Calculated properties

Formula & Space group & Case & measured & Theory & Remark & Bulk modulus [GPa] \\
\hline
PbB2SnO6 & R-3, #148 & - & - & MACE-MPA-0 (machine-learned potential) & - & 109 \\
wurtzite SiGe & P63mc & - & - & PBEsol & - & 82 \\
Sc2FeAlC & P4/mmm, #123 & - & - & HSE06 & - & 139 \\
Ta2CrOs & P4/mmm, #123 & - & - & PBEsol & - & 277 \\
Zn7Se5Te2 & R3m, #160 & - & - & Stillinger-Weber (force field) & - & 77 \\
MgSc2CSn & P4/mmm, #123 & - & - & BLYP & - & 86 \\
MnGe & Pm-3m & - & MnGe (cubic B20, P213): bulk modulus 106 GPa (powder, neutron diffraction under pressure) & PBEsol & doubtful: the cell is unstable against strain in DFT & 189 \\
In5As3S3 & Pmm2, #25 & - & - & PET-MAD-S 1.6 (machine-learned potential) & - & 34 \\
PdGeS & Pca2_1, #29 & - & - & PBEsol & - & 128 \\
Cs2PdO2 & Immm, #71 & - & - & MACE-MPA-0 (machine-learned potential) & - & 52 \\
In2STe2 & Imm2, #44 & - & - & PET-OMAD-S (machine-learned potential) & - & 21 \\
InSe2 & P1, #1 & - & - & PBEsol & doubtful: this method may have relaxed the cell to another structure than the given one & 26 \\
SrY2F8 & P4/mmm, #123 & - & - & PBEsol & - & 72 \\
ScPd3B & Pm-3m, #221 & on the lattice of LaPd3B & - & r2SCAN & - & 84 \\
In3Al3As2Sb4 & P3m1, #156 & - & - & PBEsol & - & 52 \\
YAuPb & P6_3/mmc, #194 & - & - & SevenNet-0 (machine-learned potential) & doubtful: it relaxed to a cell whose proportions differ from the given one's by over 8% & 71 \\
Cd4BeSTe4 & R3m, #160 & - & - & PBEsol & - & 46 \\
cubic perovskite LiTaO3 & - & - & LiTaO3 (trigonal, R3c): bulk modulus 126.36 GPa (298 K, adiabatic, Hill average of single-crystal elastic constants) & PBEsol & - & 209 \\
TiIr3Ga2 & P4/mmm & at 5 GPa & - & r2SCAN & - & 272 \\
Co2TaAl & P4/mmm, #123 & - & - & PBEsol & - & 218 \\
Ta2PdSb3 & P-4m2 & - & - & BLYP & - & 110 \\
BaPb2Te2Se & Immm, #71 & - & - & LDA & - & 47 \\
Sc2Co9Ga & P4/mmm, #123 & - & - & MACE-MPA-0 (machine-learned potential) & - & 152 \\
TaTiRu3Co3 & P-4m2, #115 & - & - & SevenNet-0 (machine-learned potential) & - & 217 \\
NiPtIr6 & P4/nmm, #129 & - & - & SevenNet-0 (machine-learned potential) & - & 307 \\
TiCu2Al & P4/mmm, #123 & - & - & PBEsol & - & 138 \\
Li5BiO5 & C2/m & - & - & MACE-MPA-0 (machine-learned potential) & - & 81 \\
Sr2IrPt3Al4 & P-4m2 & - & - & PBEsol & - & 112 \\
RbLiPtF6 & P312 & - & - & PBEsol & - & 26 \\
YNi2Sb & P6_3/mmc, #194 & - & - & PET-OMat-S (machine-learned potential) & - & 109 \\
Pt6NiBi & P4/mmm & - & - & PBEsol & - & 219 \\
LaCoGeN & P4/nmm, #129 & - & - & MACE-MPA-0 (machine-learned potential) & - & 116 \\